* ZnCu2Cl4 in P-42m, tetragonal: PET-OMat-S (machine-learned potential) elastic constant C44 17.70 GPa, Poisson's ratio (Hill average) 0.315, longitudinal speed of sound in a polycrystal 3.429 km/s, transverse speed of sound in a polycrystal 1.782 km/s, elastic Debye temperature 210.9 K
* Hg2Mg4Te5S in P1, triclinic: HSE06 density 5.001 g/cm³, mean distance to the nearest neighbour 2.669 Å, lattice constant a 7.795 Å, lattice constant b 7.800 Å, lattice constant c 7.813 Å, mean distance from Te to its 4 nearest neighbours 2.804 Å
* Al5Ru in P2/m, monoclinic: PBEsol bulk modulus 123 GPa
* RbCsAg4P2 in I-4m2: TM energy of formation -0.01 eV per atom
* SnInAu in P4_2/mmc, tetragonal: r2SCAN+D3(BJ) (remark: doubtful: it includes the strain energy of another functional's geometry) energy of formation -0.19 eV per atom
* InPt2Y2 in Immm, orthorhombic: PBEsol longitudinal speed of sound in a polycrystal 3.973 km/s, transverse speed of sound in a polycrystal 1.910 km/s, elastic Debye temperature 230.3 K
* Zn2Au2SrMg in P-3m1, trigonal: SCAN+rVV10 volume 20.3 Å³ per atom
* rhombohedral BTO in R3m, rhombohedral, biaxially strained by +1.6% in the (11-20) plane: MACE-MPA-0 (machine-learned potential) volume 13.8 Å³ per atom [observed: unstrained BaTiO3 (R3m): volume 12.84 Å³/atom (diffraction)]
* Zr2N in P4_2/mnm, tetragonal: WC volume 15.7 Å³ per atom
* Ni2TiZrGe4 in P4mm, tetragonal: MACE-MPA-0 (machine-learned potential) (remark: without LO-TO splitting) top optical phonon 260 cm⁻¹
* SrPb2S3 in P-3m1, trigonal: LDA bulk modulus 64 GPa
* Pd2La2GeAs in P-6m2, hexagonal, under an applied pressure of 2 GPa: vdW-DF-cx density of states within about 0.2 eV of the Fermi level 0.620 states/eV per atom